First-principles data

Task: estimate the r²SCAN result for the (10-12) face of hexagonal In<sub>3</sub>Lu<sub>5</sub> (space group P6<sub>3</sub>/mcm).
Answer: surface energy 1.1 J/m2

Task: estimate the r²SCAN result for Zr3AlC (space group P4/mbm) (spin-orbit: if heavy).
Answer: lowest principal resistivity ρ<sub>min</sub> at 300 K (phonon scattering only) 35.85 μΩ cm, maximum-to-minimum directional resistivity ratio 1.09, phonon-limited resistivity at 77 K from the Ziman formula (r2SCAN, including any spin-orbit correction) 5.64 μΩ cm, relative increase in electron-phonon resistivity with temperature at 300 K in r²SCAN (spin-orbit correction included, if any) 0.381 % per K, τ<sub>Drude</sub> (300 K, r2SCAN, SOC-corrected where applicable) 14.1 fs and r2SCAN plasma energy including any spin-orbit correction 3.02 eV

Q: What does r²SCAN give for orthorhombic Cd<sub>4</sub>OS<sub>3</sub> (space group Pmn2<sub>1</sub>)?
A: The net magnetization is 0.0 μB/atom.

Task: estimate the r²SCAN result for triclinic Hf<sub>3</sub>O<sub>8</sub>Sn (space group P-1).
Answer: bulk modulus B 201 GPa

Q: What does r²SCAN give for the (331) face of face-centered cubic osmium?
A: The surface energy is 3.4 J/m2.

Task: estimate the r²SCAN result for AlB2-type TiB2 (space group P6/mmm).
Answer: density 4.52 g/cc, energy relative to competing phases -259 meV/atom, crystal binding energy relative to isolated atoms 6.79 eV atom⁻¹ and total DOS at the Fermi energy 0.12 per eV per atom
Experimentally, TiB2 (P6/mmm) has a density of 4.5 g/cm³ (whisker) and a cohesive energy of 6.53 eV per atom (hexagonal, atomization energy from thermochemical data at 298 K).

Task: estimate the r²SCAN result for tetragonal BrSV (space group I-4m2).
Answer: density 4.09 g/cc, energy relative to competing phases 10 meV/atom and crystal binding energy relative to isolated atoms 4.18 eV atom⁻¹

Task: estimate the phonons at Γ and the response to a field (r2SCAN+rVV10) result for tetragonal lead(II) tellurite (PbTeO<sub>3</sub>) (space group P4<sub>1</sub>).
Answer: static dielectric constant used in AMSET 22.1 and effective polar-optical-phonon (POP) energy 33 meV

Task: estimate the r2SCAN with independent particles and HSE06's gap, at 589 nm result for orthorhombic MgS<sub>2</sub>Zn (space group Pna2<sub>1</sub>).
Answer: birefringence at 589 nm (if below the direct band gap) 0.013 and refractive index at 589 nm (for photon energies below the direct gap) 2.19

Q: What does r²SCAN give for CaPt3O6 (space group Cmmm)?
A: The volume is 12 Å^3/atom.

Task: estimate the r²SCAN result for tetragonal AuHf (space group P4/nmm).
Answer: bulk modulus B 153 GPa

Q: What does r²SCAN give for L10 PdZn (space group P4/mmm)?
A: The λ⟨ω²⟩ is 43.8 meV² and the logarithmic average phonon frequency ω<sub>log</sub> in r2SCAN, including any spin-orbit correction is 13.2 meV.

Q: What does HSE06 give for bixbyite diindium trioxide?
A: The volume is 13 Å^3/atom.
Experimentally, it has a volume of 12.94 Å³/atom (diffraction).

Q: What does r²SCAN give for Y6TaO12 (space group R-3)?
A: The E<sub>form</sub> is -3.7 eV atom⁻¹.

Task: estimate the HSE06, on the structure from r2SCAN+U result for rhombohedral GeNiO<sub>3</sub> (space group R-3).
Answer: high-frequency relative permittivity 4.06

Q: What does r2SCAN+rVV10 give for the (100) face of monoclinic Ag<sub>2</sub>GeHgS<sub>4</sub> (space group Pc)?
A: The surface energy is 0.5 J/m2.

Task: estimate the r²SCAN result for Li8CaCd4 (space group I4/mmm).
Answer: elastic shear modulus 12 GPa and modulus of elasticity 32 GPa

Task: estimate the HSE06 result for M'-yttrium orthotantalate (space group P2/c).
Answer: theoretical E<sub>gap</sub> 5.7 eV
In the lab, it shows an optical gap of 5.1 eV (at an unstated temperature, from absorption and luminescence, on a powder).

Task: estimate the HSE06 result for orthorhombic HgMg<sub>4</sub>S<sub>5</sub> (space group Cmc2<sub>1</sub>) (temperature: 300).
Answer: lattice part of the thermal conductivity parallel to c at 300 K (Boltzmann transport theory, HSE06 hybrid DFT) 6.19 W m-1 K-1

Q: What does r2SCAN+rVV10 give for orthorhombic calcium zirconium trioxide (space group Pnma)?
A: The density is 4.65 g/cc, the energy relative to competing phases is -20 meV/atom and the crystal binding energy relative to isolated atoms is 6.99 eV atom⁻¹.
In the lab, it shows a density of 4.621 g/cm³ (perovskite type, X-ray cell volume).

Q: What does r²SCAN give for the (10-11) face of trigonal O<sub>6</sub>SnTi<sub>2</sub> (space group P-31m)?
A: The surface energy is 0.9 J/m2.

Q: What does G0W0@PBEsol give for SrRu2 (space group Fd-3m) (start: PBEsol)?
A: The PBEsol+G0W0 quasiparticle lifetime of electrons 2 eV above the Fermi level is 3.5 fs, the inelastic mean free path λ for electrons at 2 eV from one-shot GW with a PBEsol starting point is 1.3 nm, the quasihole lifetime at 2 eV from one-shot GW on top of PBEsol is 1.8 fs, the hot-hole inelastic scattering length at 2 eV by G0W0 starting from PBEsol is 0.5 nm and the inelastic mean free path λ for electrons at 5 eV from one-shot GW with a PBEsol starting point is 0.7 nm.

Task: estimate the HSE06 result for LiLuTeS (space group P3m1).
Answer: theoretical E<sub>g</sub> (direct) 3.58 eV

Q: What does Boltzmann equation in r2SCAN+U, with Na's mass set to 7 give for Na2Ni3O5 (space group P-1) (temperature: 300, mass of: Na, mass: 7.0)?
A: The average frequency-normalised phonon broadening at 300 K from Boltzmann transport in r2SCAN+U with a modified mass for one element is 1.17 %, the κ<sub>C</sub>/(κ<sub>P</sub> + κ<sub>C</sub>) at T = 300 K (phonon BTE, r2SCAN+U, mass substitution on one element) is 5.58 %, the 4ph share of the total scattering rate of heat-carrying phonons at 300 K (r2SCAN+U phonon BTE, mass substitution on one element) is 4.2 % and the Λ<sub>50</sub> at 300 K (phonon BTE, r2SCAN+U, mass of one element changed) is 34.0 nm.